| formula | space group | system | measured | method | result |
|---|---|---|---|---|---|
| tetragonal Hf2Pd | I4/mmm | -0.5% isotropic strain within the (001) plane | - | PBE+SOC | density of states within about 0.2 eV of the Fermi energy 0.613 states/eV per atom; average electron speed at the Fermi level 4.633 10⁵ m/s |
| tetragonal Zr2TaWN2 | P4mm | - | - | GGA-PBEsol | density of states within about 0.2 eV of the Fermi energy 0.797 states/eV per atom; isotropic shear modulus μ (Hill approximation) 67.17 GPa; Young's modulus (Voigt–Reuss–Hill average) 178.1 GPa; elastic stiffness c11 319.1 GPa; elastic stiffness c12 236.6 GPa; elastic stiffness c13 75.38 GPa |
| D022 titanium trialuminide | I4/mmm | - | shear modulus = 93 GPa (tI8, polycrystal, average of single-crystal constants), Young's modulus = 215.7 GPa (D0_22), C11 = 217.7 GPa (tetragonal, single crystal), C12 = 57.7 GPa (tetragonal, single crystal) | GGA-PBEsol | density of states within about 0.2 eV of the Fermi energy 0.437 states/eV per atom; average electron speed at the Fermi level 4.590 10⁵ m/s; isotropic shear modulus μ (Hill approximation) 92.14 GPa; Young's modulus (Voigt–Reuss–Hill average) 216.7 GPa; elastic stiffness c11 201.6 GPa; elastic stiffness c12 89.08 GPa |
| fcc La | Fm-3m | - | - | r²SCAN | density of states within about 0.2 eV of the Fermi energy 1.814 states/eV per atom; average electron speed at the Fermi level 4.129 10⁵ m/s |
| B2 ScRu | Pm-3m | +1% isotropic strain within the (001) plane | - | PBEsol+SOC | density of states within about 0.2 eV of the Fermi energy 0.926 states/eV per atom; average electron speed at the Fermi level 5.091 10⁵ m/s |
| trigonal Hf2TiN3 | P-3m1 | - | - | GGA-PBEsol | density of states within about 0.2 eV of the Fermi energy 0.331 states/eV per atom; Drude plasma energy ħω_p averaged over directions 7.294 eV; Drude ħω_p (ab-plane component) 7.314 eV; c-axis Drude plasma frequency 7.255 eV; direction-averaged ρλ 7.760 10⁻¹⁶ Ω m²; resistivity–mean free path product in the basal plane 7.417 10⁻¹⁶ Ω m² |
| cubic CaPb3 | Pm-3m | in the LaPb3 lattice | - | GGA-PBE | density of states within about 0.2 eV of the Fermi energy 0.387 states/eV per atom |
| Cu3Au-type PtCu3 | - | -1.2% axial strain in the [001] direction | - | r²SCAN | density of states within about 0.2 eV of the Fermi energy 0.407 states/eV per atom; average electron speed at the Fermi level 5.601 10⁵ m/s; Drude plasma energy ħω_p averaged over directions 6.838 eV; Drude ħω_p (ab-plane component) 6.799 eV; c-axis Drude plasma frequency 6.915 eV; direction-averaged ρλ 8.621 10⁻¹⁶ Ω m² |
| AlB2-type TaB2 | P6/mmm | - | shear modulus = 228 GPa (powder), Young's modulus = 551 GPa | GGA-PBEsol | density of states within about 0.2 eV of the Fermi energy 0.322 states/eV per atom; average electron speed at the Fermi level 8.893 10⁵ m/s; isotropic shear modulus μ (Hill approximation) 215.8 GPa; Young's modulus (Voigt–Reuss–Hill average) 528.1 GPa; elastic stiffness c11 628.3 GPa; elastic stiffness c12 146.3 GPa |
| AlB2 | P6/mmm | - | - | r²SCAN | density of states within about 0.2 eV of the Fermi energy 0.116 states/eV per atom; Drude plasma energy ħω_p averaged over directions 9.157 eV; Drude ħω_p (ab-plane component) 8.396 eV; c-axis Drude plasma frequency 10.52 eV; direction-averaged ρλ 9.211 10⁻¹⁶ Ω m²; resistivity–mean free path product in the basal plane 11.28 10⁻¹⁶ Ω m² |
| α-tungsten | - | -2% isotropic strain within the (001) plane | unstrained W (Im-3m): plasma energy = 6.2 eV (295 K, Drude fit), plasma energy = 6.41 eV (Drude fit by eye to infrared optical constants) | GGA-PBE | density of states within about 0.2 eV of the Fermi energy 0.459 states/eV per atom; average electron speed at the Fermi level 8.228 10⁵ m/s; ΔE vs. the undeformed cell 24.25 meV per atom; average in-plane normal stress (+ tensile, − compressive) -12.02 GPa; Drude plasma energy ħω_p averaged over directions 8.073 eV; Drude ħω_p (ab-plane component) 8.126 eV |
| hexagonal ReB2 | P63/mmc | - | - | r²SCAN | density of states within about 0.2 eV of the Fermi energy 0.196 states/eV per atom |
| tetragonal HfRuPdSi2 | I-4m2 | - | - | r²SCAN | density of states within about 0.2 eV of the Fermi energy 0.366 states/eV per atom |
| hexagonal NbPt | P63/mmc | - | - | PW91 | density of states within about 0.2 eV of the Fermi energy 1.038 states/eV per atom; average electron speed at the Fermi level 3.345 10⁵ m/s |
| CuWMoAl | F-43m | - | - | DFT-LDA | density of states within about 0.2 eV of the Fermi energy 0.550 states/eV per atom; average electron speed at the Fermi level 5.205 10⁵ m/s |
| Li | Fm-3m | +1.2% biaxial strain in the (110) plane | unstrained Li (Im-3m): plasma energy = 6.4 eV (by fitting optical data) | DFT-LDA | density of states within about 0.2 eV of the Fermi energy 0.503 states/eV per atom; average electron speed at the Fermi level 7.848 10⁵ m/s; Drude plasma energy ħω_p averaged over directions 6.564 eV; direction-averaged ρλ 9.529 10⁻¹⁶ Ω m²; ΔE vs. the undeformed cell 0.131 meV per atom; average in-plane normal stress (+ tensile, − compressive) 0.231 GPa |